Simulation summary

tetragonal Rb₂CsPO₄ [I4̄2m] was studied in MACE-MPA-0 (machine-learned potential) (remark: without LO-TO splitting), where its highest Γ-point phonon frequency equals 924 1/cm.
Within AM05, tetragonal HgLiNaTe₂ [I4̄m2] (remark: without LO-TO splitting) is found to have a highest Γ-point phonon frequency of 291 1/cm.
rhombohedral La₂MgSiO₆ [R3̄] was studied in DFT (PBEsol) (remark: without LO-TO splitting), where its highest Γ-point phonon frequency equals 759 1/cm.
Li2CN2 [I4/mmm] (+1% biaxial strain in the (001) plane) was studied in DFT (PBEsol) (remark: without LO-TO splitting), where its highest Γ-point phonon frequency equals 2065 1/cm. In experiments on unstrained Li2CN2 (I4/mmm), the highest zone-centre phonon is 2035 cm⁻¹ (powder, diffuse-reflectance FTIR).
rhombohedral Al₇NP₆ [R3m] was studied in MACE-MPA-0 (machine-learned potential) (remark: without LO-TO splitting), where its highest Γ-point phonon frequency equals 672 1/cm.
tetragonal TaCs₂Br₄I₂ [I4/mmm] was studied in SevenNet-l3i5 (machine-learned potential) (remark: without LO-TO splitting), where its highest Γ-point phonon frequency equals 181 1/cm.
orthorhombic Bi₂SbSe₄ [Imma] was studied in DFT (PBEsol) (remark: without LO-TO splitting), where its highest Γ-point phonon frequency equals 167 1/cm.
Within DFT-LDA, rhombohedral KHCl₂ [R3̄m] (remark: without LO-TO splitting) is found to have a highest Γ-point phonon frequency of 1280 1/cm.
CoNiAl [P3m1] was studied in DFT (r2SCAN) (remark: doubtful; without LO-TO splitting), where its highest Γ-point phonon frequency equals 373 1/cm.
Within DFT (PBEsol), rhombohedral ZnNiCo₂Mg₄ [R3̄m] (remark: without LO-TO splitting) is found to have a highest Γ-point phonon frequency of 317 1/cm.
Within PET-OMat-S (machine-learned potential), trigonal Hf₃C₂N [P3̄m1] (remark: without LO-TO splitting) is found to have a highest Γ-point phonon frequency of 634 1/cm.
monoclinic LaLi₂SbTe₃S [Pm] was studied in PET-OMat-S+D3(BJ) (machine-learned potential) (remark: without LO-TO splitting), where its highest Γ-point phonon frequency equals 309 1/cm.
rhombohedral Sr₂AsF [R3̄m] was studied in SevenNet-l3i5 (machine-learned potential) (remark: without LO-TO splitting), where its highest Γ-point phonon frequency equals 186 1/cm.
Within DFT (PBEsol), rhombohedral LaCsSeTe [R3m] (remark: without LO-TO splitting) is found to have a highest Γ-point phonon frequency of 151 1/cm.
Within SevenNet-l3i5 (machine-learned potential), orthorhombic SbInO₃ [Pnma] (remark: without LO-TO splitting) is found to have a highest Γ-point phonon frequency of 538 1/cm.
tetragonal InMnHf₂ [P4/mmm] was studied in AM05 (remark: without LO-TO splitting), where its highest Γ-point phonon frequency equals 194 1/cm.